First-principles data

According to MACE-MPA-0 (machine-learned potential), Mg2Pt3Zn intermetallic (space group R-3m) (remark: without LO-TO splitting) has a highest zone-center phonon of 296 cm-1.
At the PET-MAD-S 1.6 (machine-learned potential) level, B4 magnesium sulfide (remark: without LO-TO splitting) shows a highest zone-center phonon of 339 cm-1. In the lab, MgS (Fm-3m) shows a highest zone-centre phonon of 240 cm⁻¹ (infrared spectroscopy).
According to PET-OMat-S (machine-learned potential), Mn3Fe5 intermetallic (space group Cmm2) (remark: without LO-TO splitting) has a highest zone-center phonon of 305 cm-1.
At the DFT-PBEsol level, cubic perovskite potassium magnesium hydride (under biaxial strain of +1.5% in the (001) plane, other dimensions fixed) (remark: without LO-TO splitting) shows a highest zone-center phonon of 1217 cm-1.